## trigonal HfTi2C3 (space group P-3m1), (10-10) surface plane, 10.9 Å film
DFT-PBE results
average nearest-neighbour interatomic distance: 2.109 Å
slab thickness d between the centres of the outermost atoms: 9.699 Å
minimum nearest-neighbour distance: 1.989 Å

## cubic ordered AlSb0.75P0.25 (space group P-43m)
DFT-HSE06 results
computed band gap: 1.6 eV

## IrRh2Al3 (space group C2/m), Ge substituting for Al (next to 2 Ir and 6 Rh), 1 in 12
PET-OMAD-S (machine-learned potential) results
substitution energy: 1.6 eV

## hexagonal TaMoSe4 (space group P-6m2), Ta-site Nb, 1 in 4
rev-vdW-DF2 results
density of states within about 0.4 eV of the Fermi energy: 0.371 states/eV per atom

## orthorhombic SnAl2O4 (space group Ama2)
SevenNet-0+D3(BJ) (machine-learned potential) results
cell volume per atom: 14 A^3/atom

## Ti2VN3 (space group I4/mmm)
DFT-r2SCAN results
density of states within about 0.4 eV of the Fermi energy: 0.534 states/eV per atom

## monoclinic ordered Cd0.5Zn0.5Cl2 (space group C2/m), sheet, 3 layers
RPBE+D3 results
E_vac − E_CBM: 3.7 eV

## hexagonal ordered Ge0.75Si0.25 (space group P6_3mc), (10-10) surface plane, 10.3 Å film, hydrogen-capped
DFT-PBEsol results
E_vac − E_CBM: 3.7 eV

## ceria (cerium dioxide), (111) surface plane, 9.5 Å film
HSEsol results
valence band maximum below the vacuum level: 7.3 eV
experiment: CeO2 (Fm-3m): ionisation energy 7.55 eV (film, (111) face, photoelectron spectroscopy)

## rhombohedral Hf2CN (space group R-3m)
DFT (LDA) results
lattice parameter a: 3.189 Å
lattice constant c: 15.61 Å
D_calc: 13.88 g/cm³
average nearest-neighbour interatomic distance: 2.250 Å
minimum nearest-neighbour distance: 2.247 Å

## ordered WGe0.5Si1.5, (010) film, about 12 Å thick ({110} on the underlying tetragonal axes)
r2SCAN+SOC results
work function: 4.3 eV

## SnGeTe2Se2, sheet
WC results
density of states within about 0.4 eV of the Fermi energy: 0.423 states/eV per atom

## orthorhombic silicon (space group Cmcm), neutral single vacancy (site 2 of 2), under +1% of biaxial strain in the (11-20) plane, 32-atom cell, from the pure elements
PET-OMat-S (machine-learned potential) results
defect formation energy: 3.3 eV

## hexagonal ordered CdS0.5Se0.5 (space group P6_3mc), (10-10) surface plane, 7.3 Å film
HSE06@PBE results
E_vac − E_CBM: 4.4 eV

## CdI2-type cobalt dioxide, sheet, 4 layers
DFT (LDA) results
density of states within about 0.2 eV of the Fermi energy: 0.856 states/eV per atom
degree of spin polarisation around EF: -49.20 %
highest spin moment of any atom: 0.624 μ_B

## orthorhombic Sc3AlInN5 (space group Imm2)
MACE-MPA-0 (machine-learned potential) results
formation energy per atom: -1.3 eV per atom